Simulation summary

crystal & case & functional & remark & result & measured \\
\hline
substrate-free HfO$_{2}$ film 6 cation layers thick, cut parallel to the (001) plane of the tetragonal P42/nmc crystal & indices based on a 3.6 × 3.6 × 5.2 Å unit cell, 1×2 in-plane supercell, no adsorbates & HSE06 on r²SCAN+rVV10 geometries & not checked against measurements & ΔE$_{bulk}$ of the parent phase relative to the m-phase (P21/c) 154.7 meV per cation & - \\
gas-phase reaction Hf(nBu)Cl3 → HfCl3 + nBu & - & CCSD(T)//PBE0-D3(BJ) & not checked against measurements & bond dissociation enthalpy, ΔH_298 307.5 kJ mol⁻¹ & - \\
Si(111):F (1 F per top Si) & etch step (*Si)2SiF2 + H2O(g) → (*Si)SiF2(OH) + *SiH (H2O breaking the Si-Si back bond; once the site has reacted with 1 F2), cell area 1.15 nm² & r²SCAN+rVV10 & an adsorbed atom starts beneath the surface; other bonds change too & outward dipole moment of the cell with the products adsorbed, relative to the unreacted surface 0.26 e Å & - \\
Ru(acac)2(CO)2 adsorbed on Ru(0001) & acac: acetylacetonate & rev-vdW-DF2 & - & longest carbon-oxygen bond length in the adsorbate 1.36 Å; d_C–H of the adsorbed species 1.19 Å; longest ruthenium-carbon bond length in the adsorbate 2.14 Å & - \\
MoOF$_{4}$ adsorbed on the Mo(321) surface & - & optB88-vdW//rev-vdW-DF2 & the same calculation in rev-vdW-DF2 missed its lab check on binding energies; some starts fell apart, so it may be short-lived & harmonic Gibbs free energy of adsorption at 10 Pa and 200 °C -3.10 eV; harmonic Gibbs free energy of adsorption at 10 Pa and 300 °C -2.83 eV; harmonic Gibbs free energy of adsorption at 10 Pa and 400 °C -2.56 eV & - \\
L10 CdPd & - & DFT (PBEsol) & - & unit-cell parameter a 2.9981 Å; length of lattice vector c 3.6649 Å & a = 3.032, c = 3.623 Å (296 K, powder XRD) \\
reaction Ir(C2H4)2(Cp)* → Ir(C2H4)2* + (Cp)* on Ir(111) & - & harmonic transition-state theory on RPBE//rev-vdW-DF2 & the path may rise further; only an estimate, as no saddle converged; the reactant is unbound in this method, so this means little & decadic logarithm of the forward rate coefficient in s⁻¹ at 200 °C 6.1; decadic logarithm of the forward rate coefficient in s⁻¹ at 300 °C 7.5; decadic logarithm of the forward rate coefficient in s⁻¹ at 400 °C 8.4 & - \\
gaseous Ru(C6H6)(cod) & name: (benzene)(1,5-cyclooctadiene)ruthenium & binary-encounter-Bethe (BEB) theory on Hartree-Fock orbitals with an ωB97M-V threshold & not checked against measurements; Hartree-Fock's electronic state may differ from DFT's & total electron ionization cross section at 50 eV 36.9 Å²; total electron ionization cross section at 70 eV 38.9 Å²; total electron ionization cross section at 100 eV 37.8 Å²; total electron ionization cross section at 200 eV 30.0 Å²; total electron ionization cross section at 500 eV 17.6 Å²; total electron ionization cross section at 1000 eV 10.7 Å² & - \\
β-Si$_{3}$N$_{4}$(0001) slab capped with 6.0 NH$_{2}$/nm² and 6.0 NH/nm² & etch step (*N)2(*NH)Si(OH) + H2O(g) → (*N)2Si(OH)2···*NH2 (H2O adding across the Si-N back bond (to *NH), with a neighbouring group of the surface as the proton's relay), cell area 1.50 nm² & r²SCAN+rVV10 & not checked against measurements & pre-reaction adsorption energy (negative = favorable) -0.56 eV; energy of reaction (infinitely separated reactants to product) 0.96 eV & - \\
In-Ga-Zn oxide (amorphous, 1:1:2 metal atomic ratio) & O atom (bonded to 2 Ga and 1 Zn at 1.85 to 2.08 Å), quenched structure 6, no defects & r²SCAN with semicore states & such values missed their lab check; a learned potential made the glass & nuclear quadrupole coupling constant C_Q of ¹⁷O -4.07 MHz & - \\
Ru(EtCp)2 adsorbed on bare cubic TaN(100), distorted & molecularly adsorbed at 0.65 per nm² & r²SCAN+rVV10 & the thin slab distorts; the surface is metastable, as it has a lower form & E$_{def}$(surface) 0.04 eV; deformation energy of the adsorbate 0.02 eV; interaction energy of the deformed adsorbate and surface -1.23 eV; nonlocal dispersion contribution to the adsorption energy -0.75 eV & - \\
aqueous-phase [Ni(C$_{6}$H$_{5}$O$_{7}$)(H$_{2}$O)$_{3}$]− & octahedral, triplet, ligand bound by 1 alcohol OH and 2 carboxyl O, protonated at coordinated alcohol O; ligand, in any protonation state: citrate & ωB97M-V/SMD//B3LYP-D4 with no outer waters & - & WBI(Ni–O_carboxyl) 0.20; Wiberg bond order from Ni to the ligand's alcohol OH 0.17; Ni–OH₂ bond order (Wiberg) 0.15 & - \\